First-principles data

According to DFT (PBE), ScCu2 (I4/mmm) (+1.6% biaxial strain in the (001) plane) has a volume per atom of 15.6 A^3/atom.
At the r2SCAN meta-GGA level, CeRu₂Si₂ (I4/mmm) (-1.5% biaxial strain in the (001) plane, other dimensions held) shows a DOS within ~0.2 eV of EF of 1.036 states/eV per atom, a total energy per atom referenced to zero strain of 10.76 meV atom⁻¹ and an average in-plane normal stress (+ tensile, − compressive) of -6.685 GPa.
According to r2SCAN meta-GGA, TiN (titanium mononitride) (P6₃/mmc) has a formation enthalpy of -1.84 eV atom⁻¹. Measurements on TiN (Fm-3m) find a formation enthalpy of -80 kcal/mol (298 K).
At the SevenNet-0 (machine-learned potential) level, RuNi₃Si₈ (Cmmm) shows a volume per atom of 13.8 A^3/atom.
According to DFT (PBE), Ta2O5 (Pmm2) has a volume per atom of 12.5 A^3/atom. Measurements on Ta2O5 (Pmmm) find a volume of 12.73 Å³/atom (diffraction).
According to PBE+rVV10L, HfSi5N8 (I-4) has a calculated minimum direct energy gap of 3.359 eV.
At the r2SCAN meta-GGA level, Ti6GaSb (P-6m2) (at 5 GPa) shows a dilatation ΔV/V of -3.530 %.
At the DFT (PBE) level, CaMg₂Sb₂ (P-3m1) (+1.2% uniaxial strain along [1-100]) shows a min. optical phonon freq. at Γ (imag. as negative) of 74.00 1/cm.
According to revTPSS, Pb₄STe₃ (Pm) has a calculated Eg of 0.48 eV.
At the DFT (PBEsol) level, WO3 (P4/nmm) (-1.5% biaxial strain in the (100) plane) (remark: doubtful) shows an orientationally averaged effective hole mass (harmonic average) of 1.634 m0.
At the DFT-LDA level, HfSnTi₂O₈ (P2) (remark: doubtful: it includes the strain energy of another functional's geometry) shows a formation enthalpy of -3.16 eV atom⁻¹.
According to DFT (PBE), PbFCl-type BaFBr (remark: without LO-TO splitting) has a highest phonon wavenumber at q = 0 (without LO–TO splitting) of 250 1/cm.
At the DFT (PBE) level, In₃ScO₆ (R3) (+4.5% shear strain between [1-100] and [11-20]) shows an average nearest-neighbor distance of 2.111 angstrom, a shortest bond length from O to its first coordination sphere of 2.068 angstrom and a longest O–neighbour distance in the first coordination sphere of 2.319 angstrom.
At the PET-OMAD-S (machine-learned potential) level, an atomically thin sheet of MgPbO₂ (-3% biaxial strain in its plane) shows a total energy per atom referenced to zero strain of 21.36 meV atom⁻¹ and an avg. in-plane σ2D (tension > 0) of -3.101 N/m.
According to WC, Si₃CGe₂ (Cm) (+2% biaxial strain in the (010) plane) has a DOS within ~0.4 eV of EF of 0.162 states/eV per atom.
At the DFT (PBEsol) level, MgSiO₃ (magnesium metasilicate) (Cm) (-0.75% biaxial strain in the (100) plane) shows a calculated minimum direct energy gap of 1.482 eV. Experimentally, unstrained MgSiO3 (enstatite, Pbca) has a band gap of 8.8 eV (300 K, normal-incidence specular reflectance).
At the DFT (PBE) level, an atomically thin sheet of TaS₂ (tantalum(IV) sulfide) shows a WF of 5.06 eV.
At the DFT (PBEsol) level, Sr₄PtO₆ (R-3c) (-1% uniaxial strain along [1-100]) shows a unit-cell parameter a of 9.633 angstrom, a lattice constant c of 11.88 angstrom, a theoretical density of 6.647 g/cc, an average nearest-neighbor distance of 2.237 angstrom, a shortest bond length from Sr to its first coordination sphere of 2.446 angstrom and a longest Sr–neighbour distance in the first coordination sphere of 2.752 angstrom. In the lab, unstrained Sr4PtO6 (R-3c) shows a = 9.74, c = 11.9 Å (diffraction).
According to PW91, TaNb (P4/nmm) has a DOS within ~0.2 eV of EF of 1.459 states/eV per atom.
According to r2SCAN meta-GGA, L10 AuCu (P4/mmm) (+1% biaxial strain in the (001) plane) (remark: doubtful) has a Fermi velocity averaged over the Fermi surface of 9.960 10⁵ m/s and a total energy per atom referenced to zero strain of 1.501 meV atom⁻¹.
At the DFT (PBEsol) level, Heusler TiFe₂Sn (Fm-3m) (-1% biaxial strain in the (001) plane) shows a volume per atom of 13.1 A^3/atom. When unstrained TiFe2Sn (Fm-3m) is measured, the volume is 13.96 Å³/atom (diffraction).
According to TASK, NaMnBi (P4/nmm) (-0.75% biaxial strain in the (110) plane) has a net spin moment of 0.00 μB per atom.
According to HSE06 hybrid DFT, SnSi₇ (P-43m) has a calculated Eg of 0.74 eV.
According to DFT-LDA, MnTe (P63/mmc) (+3.6% biaxial strain in the (0001) plane, other dimensions held) has a largest single-site spin moment (m_max) of 4.348 Bohr magnetons, a total energy per atom referenced to zero strain of 20.47 meV atom⁻¹ and an average in-plane normal stress (+ tensile, − compressive) of 4.061 GPa. In the lab, MnTe (P63/mmc) shows an ordered moment of 4.62 μB (for Mn, at 2 K, by neutron diffraction, on a single crystal).
At the r²SCAN+rVV10 level, ZrTiSi2 (P21/m) shows a DOS within ~0.2 eV of EF of 0.261 states/eV per atom.
At the mBJ level, MgZnTe₂ (P-4m2) (+3% biaxial strain in the (001) plane, other dimensions held) shows a calculated Eg of 2.44 eV.
At the DFT (PBEsol) level, K2PdC2 (P-3m1) shows a unit-cell parameter a of 5.092 angstrom, a lattice constant c of 5.225 angstrom, a theoretical density of 2.953 g/cc, an average nearest-neighbor distance of 2.098 angstrom, a shortest bond length from C to its first coordination sphere of 1.272 angstrom and a longest C–neighbour distance in the first coordination sphere of 1.272 angstrom. Measurements on it find a = 5.076 Å (4 K, neutron powder diffraction).
At the GW (G0W0 from PBE) level, GeSiO₄ (Cmmm) (at 2 GPa) shows a calculated minimum direct energy gap of 5.187 eV.
At the r²SCAN0 level, NiSnBr6 (R3) shows a net spin moment of 0.25 μB per atom.
At the revPBE level, Cs2N2O3S3 (Pm) (remark: doubtful) shows an orientationally averaged effective hole mass (harmonic average) of 8.751 m0.
According to PET-MAD-S 1.6 (machine-learned potential), Li₂InAl (Fm-3m) (on the lattice of Li2AgAl) has a polycrystalline shear modulus in the Voigt-Reuss-Hill approximation of 34.16 GPa, a Young's modulus E in the Hill approximation of 85.81 GPa, an elastic tensor component C11 of 71.82 GPa, an elastic tensor component C12 of 51.98 GPa, an elastic tensor component C44 of 72.94 GPa and a polycrystalline Poisson's ratio ν (Hill average) of 0.256.
According to EAM (force field), Ti (titanium) (P6/mmm) (remark: without LO-TO splitting) has a highest phonon wavenumber at q = 0 (without LO–TO splitting) of 285 1/cm.